DFT results

r2SCAN gives a (110) slab of Heusler HfNi₂Al (8.5 Å thin film) a WF of 4.08 eV.
HSE06 predicts that Ru4Pt2CoNiAl8 (I4/mmm) (remark: doubtful) has a D(E) averaged from about 0.4 eV below to about 0.4 eV above EF of 0.183 states/eV per atom, a degree of spin polarisation around EF of -10.15 % and a maximum local spin moment of 1.552 μB.
optPBE-vdW predicts that a neutral H interstitial in PdAu3 (Pmm2) (32-atom cell, Pd-rich) (remark: doubtful: it includes the strain energy of another functional's geometry) has an E_f of 0.41 eV.
PBEsol gives Rb₂LiRhBr₆ (P3̄m1) an electron band mass of 0.99 mₑ.
PBEsol gives a neutral S-on-Hg antisite defect (site 2 of 3) in MgCdHg₆S₈ (P4̄2m) (32-atom host supercell, chemical potentials taken from the elemental phases) an E_f of 2.10 eV.
mBEEF predicts that the neutral Y vacancy in LaY₂In₆ (P6/mmm) (27-atom host supercell, chemical potentials taken from the elemental phases) (remark: doubtful: it includes the strain energy of another functional's geometry) has an E_f of 2.38 eV.
r2SCAN predicts that a (100) slab of VZnGa₂ (I4̄m2) (7.3 Å thin film) (remark: doubtful: the cells may differ in a second way, such as a distortion that only some of them made, so their differences needn't come from the stated change) has a WF of 4.34 eV.
LDA gives an Ag dopant on a Pt site in PtN₂O₂ (R3̄m) (substituted fraction x = 1/7) a theoretical highest occupied to lowest unoccupied eigenvalue gap of 0.000 eV.
HSE06 gives the (100) surface of Mg2Cd3Se2Te3 (I-4m2) (8.9 Å film) an ionization potential of 6.12 eV.
r2SCAN gives MgHg₂Se₂S (P1) a ρ of 6.272 g/cc, a ⟨dNN⟩ of 2.546 Å, a lattice parameter a of 7.339 Å, a unit-cell edge length b of 7.374 Å, a lattice parameter c of 7.375 Å and a mean separation ⟨d⟩ between sulfur and its 4 closest neighbors of 2.533 Å.
HSE06 gives Ga₁₆Al₈As₄BiSb₁₉ (P3m1) a theoretical highest occupied to lowest unoccupied eigenvalue gap of 0.197 eV.
PBEsol predicts that a (110) slab of CsCl-type UAs (7.3 Å thin film) has a surface energy of 1.19 J m⁻².
r2SCAN+SOC gives the (101) surface of Nb2WSi2 (P4/mbm) (9.3 Å film) a D(E) averaged from about 0.2 eV below to about 0.2 eV above EF of 0.581 states/eV per atom.
HSE06 predicts that Ir₄NbSn₇ (Amm2) (intermediate pair configuration) (remark: doubtful: it includes the strain energy of another functional's geometry) has a pair association energy (negative favors association) of 0.161 eV.
N12 gives epsilon-Ti2N (P42/mnm) (remark: doubtful: it includes the strain energy of another functional's geometry) a formation energy from the elements of -1.30 eV/atom. As measured, Ti2N (P42/mnm) has a formation enthalpy of -1.373 eV/atom (handbook value quoted as experimental).
PBEsol predicts that La2PbO5 (Pbam) has a bulk elastic modulus of 144 GPa.